- Cl (Cmce), at 3 GPa: HSE06+D3 computed VBM–CBM gap 4.2 eV
- orthorhombic Ru₆In₅P (#71): r2SCAN meta-GGA theoretical density 10.64 g/cm^3, average distance from each atom to its closest neighbor 2.615 angstrom, lattice parameter a 4.444 angstrom, length of lattice vector b 6.392 angstrom, lattice parameter c 13.31 angstrom, average distance from the In site to its 14 nearest neighbors 2.940 angstrom
- tetragonal PbSn₂Mg₂Te₅ (#107), +1% [110] uniaxial strain: HSE06 hybrid DFT computed VBM–CBM gap 0.7 eV
- tetragonal La₂IrO₅ (#87): optB88-vdW average DOS within approximately ±0.4 eV of the Fermi level 0.606 states/eV per atom
- KCN (Cc), at 0.5 GPa: mTASK E_onset (α = 10 μm⁻¹) 8.545 eV, reflectance (589 nm) 2.947 %, real refractive index (589 nm) 1.415, k at 589 nm 0.000, real refractive index (193 nm) 1.535, k at 193 nm 0.000; vs measured: KCN (Fm-3m) at ambient pressure: refractive index 1.41 (single crystal, at 589 nm, 298 K)
- monoclinic Ga₃In₃P₂Sb₄ (#8), biaxially strained by +1.5% in the (001) plane: DFT (PBEsol) V/N 29 Å^3/atom
- rhombohedral Zr₂Ti₂CN₃ (#160): WC average DOS within approximately ±0.2 eV of the Fermi level 0.353 states/eV per atom
- monoclinic C₂₆H₁₆S₂ (#13): r2SCAN+D3(BJ) formation energy from the elements 0.0 eV per atom
- Sc2H2FBr3 (P3m1), +6.75% shear strain between [11-20] and [0001]: evGW@r2SCAN computed minimum direct band gap 5.917 eV
- orthorhombic CaVCrB₆ (#44), biaxially strained by +1.6% in the (001) plane: HSE12s computed VBM–CBM gap 0.0 eV
- orthorhombic RbMgAuTe₂ (#67): AM05 formation energy from the elements -0.7 eV per atom
- tetragonal ZnS (#136): HSE06 hybrid DFT V/N 21 Å^3/atom; vs measured: ZnS (10-layer polytype, P63mc): volume 19.76 Å³/atom (diffraction)
- Hf3TiPd12 (P-3m1): MS-PBEl average DOS within approximately ±0.4 eV of the Fermi level 0.205 states/eV per atom
- C4H5N2O3P (P21/c), at 4 GPa: M05-2X computed minimum direct band gap 6.758 eV
- tetragonal CrAu₂ (#139), -1.2% [001] uniaxial strain: PBEsol+DMFT max. long-lived d moment (PM state) 4.249 μ_B, instantaneous d-shell moment (maximum over sites) 4.347 μ_B
- tetragonal Pd₂Ni (#139), (110)-layered antiferromagnetic order: HSE03 (remark: doubtful: the run may have ended in a false, metastable or unconverged electronic or spin state) magnetic moment 0.0 μ_B/atom